First-principles data

| formula | symmetry | case | theory | remark | result | measured |
|---|---|---|---|---|---|---|
| TaV$_{2}$Ni$_{6}$Zn$_{3}$ | Cmmm, orthorhombic | - | DFT-PBEsol | - | V/N 11.9 Å^3/atom | - |
| wolframite-type NiWO$_{4}$ | - | +4.5% uniaxial strain along [010], other dimensions held | mBEEF | - | maximum local spin moment 1.695 Bohr magnetons | unstrained NiWO4 (P2/c): ordered moment 2.25 μB (single crystal, for Ni, single-crystal neutron diffraction) |
| Nb$_{3}$Ru$_{4}$Ag | I4/mmm, tetragonal | - | DFT-PBEsol | - | ΔH$_{f}$ -0.13 eV/atom | - |
| MgCd$_{3}$SeTe$_{3}$ | P3m1, trigonal | - | PET-OMat-S (machine-learned potential) | - | Hill shear modulus 13.05 GPa; E$_{Hill}$ 34.96 GPa; elastic stiffness c11 54.65 GPa; elastic stiffness c12 29.53 GPa; elastic stiffness c13 24.08 GPa; elastic stiffness c33 61.26 GPa | - |
| MnCo$_{2}$Pd$_{4}$Pt | Fmm2, orthorhombic | - | DFT-r2SCAN | - | V/N 14.2 Å^3/atom | - |
| Cu2O | Pn-3m | +2.25% shear strain between [110] and [001] | DFT-r2SCAN | - | harmonic mean of the directional hole effective masses 0.419 mₑ; strain energy 0.134 meV per atom; shear stress σ$_{s}$ 0.149 GPa | unstrained Cu2O (Pn-3m): hole mass 0.56 m_e |
| C9H7Sb3 | P-1 | - | r²SCAN+D3(BJ) | - | ΔH$_{f}$ 0.36 eV/atom | - |
| CrPt6As | P4/mmm | - | PET-OMat-S (machine-learned potential) | - | Hill shear modulus 37.08 GPa; E$_{Hill}$ 103.7 GPa; elastic stiffness c11 214.0 GPa; elastic stiffness c12 159.5 GPa; elastic stiffness c13 143.0 GPa; elastic stiffness c33 207.1 GPa | - |
| C$_{8}$H$_{18}$N$_{2}$O$_{4}$ | C2/m, monoclinic | at 4 GPa | r²SCAN+D3(BJ) | without LO-TO splitting | ω$_{max}$(Γ) 3184 1/cm | - |
| Tl$_{4}$CdHgSi$_{2}$S$_{8}$ | P$\bar{4}$2m, tetragonal | - | GW (G0W0@r²SCAN) | - | lowest photon energy hν with α ≥ 10 μm⁻¹ 2.967 eV; optical reflectivity at a wavelength of 589 nm 22.19 %; refractive index n (λ = 589 nm) 2.781; refractive index n (λ = 193 nm) 2.190; k at 193 nm 2.036 | - |
| γ-glycine (C$_{2}$H$_{5}$NO$_{2}$) | - | at 1 GPa | HSE06+D3 | - | CBM effective mass 2.11 mₑ | - |
| VOCl | - | sheet, +2.4% biaxial strain in its plane | DFT-r2SCAN | - | E$_{vac}$ − E$_{VBM}$ 5.91 eV | - |